Computed values

compound, space group, system, functional, remark, result, measured
Li₄SiGeTe₆, Pmm2, "m/n superlattice, m = 2, n = 2", r2SCAN, -, formation energy -0.6 eV/atom, -
Y8ON, P-1, 2 + 2 superlattice, r2SCAN, -, density of states within about 0.4 eV of the Fermi level 1.260 states/eV per atom, -
CsRbBr₂Cl₄, R-3m, "m/n superlattice, m = 1, n = 1", SevenNet-l3i5 (machine-learned potential), -, shear modulus (Hill average) 2.41 GPa; Young's modulus (Hill average) 6.67 GPa; elastic constant C11 10.92 GPa; elastic constant C12 8.37 GPa; elastic constant C13 4.43 GPa; elastic constant C33 32.85 GPa, -
FeCoPd3, R3m, -, EAM (force field), -, shear modulus (Hill average) 58.29 GPa; Young's modulus (Hill average) 158.3 GPa; elastic constant C11 287.2 GPa; elastic constant C12 148.4 GPa; elastic constant C13 126.7 GPa; elastic constant C33 298.3 GPa, -
NdSeF, P4/nmm, -, r2SCAN, -, magnetic moment 1.0 μB/atom, -
Ti₄In, Immm, -, PBEsol, -, formation energy -0.1 eV/atom, -
Cr₄AlGa, P4/nmm, "m/n superlattice, m = 2, n = 2", r2SCAN, "doubtful: the cells may be in different spin or electronic states, so their differences needn't come from the stated change", Young's modulus (Hill average) 288.3 GPa, -
CaLaGa₄, F-43m, -, r2SCAN, -, lattice constant a 7.964 Å; density 6.021 g/cm³; mean distance to the nearest neighbour 2.977 Å; mean distance from Ca to its 16 nearest neighbours 3.338 Å, -
NbSeTe, -, "two-dimensional (2D) nanosheet, 2L, θ = 0°, Se-over-hollow registry", LDA, -, density of states within about 0.2 eV of the Fermi level 0.991 states/eV per atom, -
fluorite-type PtIn₂, -, -, r2SCAN+SOC, -, volume 22 Å³/atom, volume 21.48 Å³/atom (diffraction)
Zn₂Sn₂Ge₂P₂BiAs, P1, "m/n superlattice, m = 2, n = 2", PBEsol, -, density of states within about 0.4 eV of the Fermi level 0.235 states/eV per atom, -
NaPoSe₂, I4₁/amd, -, r2SCAN, -, volume 27 Å³/atom, -
HfTiIr₂, P4/mmm, "m/n superlattice, m = 1, n = 1", optB88-vdW, -, density of states within about 0.4 eV of the Fermi level 0.928 states/eV per atom, -
Ta₂RhCu₅, Amm2, -, LDA, -, density of states within about 0.4 eV of the Fermi level 0.729 states/eV per atom, -
Mo₂NiPt, Pmm2, "m/n superlattice, m = 1, n = 1", TM, doubtful: it includes the strain energy of another functional's geometry, formation energy -0.2 eV/atom, -
B19 WIr, -, -, PBEsol, -, density of states within about 0.4 eV of the Fermi level 0.627 states/eV per atom, -